First-principles data

When Sn₂Ge₂SeSTe₂ (P4mm) (1/1 superlattice) is calculated with DFT (LDA) (remark: doubtful: it includes the strain energy of another functional's geometry), the formation energy from the elements is -0.24 eV per atom. We ran PBE+D3(BJ) on a 2D sheet of ordered InSe$_{0.5}$S$_{0.5}$ (two layers, parallel, Se over a hollow) and found that its bilayer binding energy is 0.296 J/m^2. Experimentally, WN (phase not stated) has a density of 15940 kg/m³. We ran DFT-PBEsol on WN (P6$_3$/mmc, #194) and found that its cell length a is 2.826 Å, its length of lattice vector c is 5.764 Å, its mass per unit volume is 16.48 g/cc, its nearest-neighbor distance averaged over all atoms is 2.177 Å and its W–neighbour distance averaged over the 6 closest atoms is 2.177 Å. When MoRu$_2$Co (P$\bar{6}$m2, #187) is calculated with MACE-MPA-0 (machine-learned potential), the bulk modulus B is 286 GPa. We ran DFT-r2SCAN on Mg2ZnCdHg2Te6 (Pmm2) (1 + 1 superlattice) and found that its average electron effective mass is 0.10 m₀. We ran DFT-r2SCAN on Ba$_2$ZrTiO$_6$ (P4/mmm, #123) (1 + 1 superlattice) and found that its mean atomic volume is 13.8 Å3/atom. We ran RPBE+D3 on a sheet of Bi2Te3 (two layers, parallel, Te over Bi) and found that its electron affinity (EA) is 3.60 eV. Measurements on EuCd2As2 (P-3m1) find a saturation moment per atom of 1.42 μB (trigonal layered, in a saturating field, 2 K, SQUID magnetisation). We ran DFT (LDA) on EuCd2As2 (P-3m1) and found that its net spin moment is 1.39 μB/atom.